Simulation summary

Within PBEsol, ZrVF6 (I4/mmm) is found to have a net magnetic moment of 0.00 μB/atom.
ordered PbHf0.5Ti0.5O3 (P4mm) was studied in PBEsol+U, where its elastic Debye temperature equals 317.9 K.
ordered Cd0.5Zn0.5Te (R3m) (under biaxial strain of -2.25% in the (0001) plane) was studied in HSE06@PBE, where its computed smallest direct gap equals 1.697 eV.
Within r2SCAN, Sr2OCl2 (Cmmm) (external pressure of 1.5 GPa) (remark: doubtful) is found to have a hole mass (harmonic mean over directions) of 2.174 m_e.
iron palladium (Pm-3m) was studied in revTPSS (remark: not the ground state), where its net magnetic moment equals 1.71 μB/atom. Experimentally, FePd (alloy, Fm-3m) has a saturation moment per atom of 1.685 μB (magnetic induction).
rhombohedral Al4C3 (R-3m) (+3.6% biaxial strain in the (11-20) plane) was studied in PBE, where its lattice constant c equals 26.02 Å, its density equals 2.776 g/cm³, its mean distance to the nearest neighbour equals 2.009 Å, its shortest distance from Al to its first shell of neighbours equals 1.981 Å, its longest distance from Al to its first shell of neighbours equals 2.279 Å and its strain normal to the (11-20) plane equals -1.618 %. When unstrained Al4C3 (D71, R-3m) is measured, a = 3.33, c = 24.94 Å. When unstrained Al4C3 (R-3m) is measured, the density is 3 g/cm³ (X-ray density, X-ray diffraction).
yttrium nitride (P63/mmc) (wurtzite-type initial configuration) was studied in PBE, where its volume equals 17.3 Å³/atom. Experimentally, YN (Fm-3m) has a volume of 14.65 Å³/atom (diffraction).
Within AM05, TaWMo2Si8 (I-4m2) is found to have a density of states within about 0.4 eV of the Fermi level of 0.233 states/eV per atom.
Within PBE, CsGeI2Br (Pmmm) (-1% uniaxial strain along [100]) is found to have a hole mass (harmonic mean over directions) of 0.359 m_e, an energy relative to the unstrained cell of 0.353 meV/atom and a uniaxial stress, positive in tension of -0.253 GPa.
Ni2In3 (P-3m1) was studied in WC, where its computed band gap equals 0.00 eV.
Within PET-OMAD-S (machine-learned potential), PbCdTe2 (P4/mmm) is found to have a volume of 30.3 Å³/atom.
CuCrP2O7 (C2) was studied in PBE+U, where its formation energy equals -2.31 eV/atom.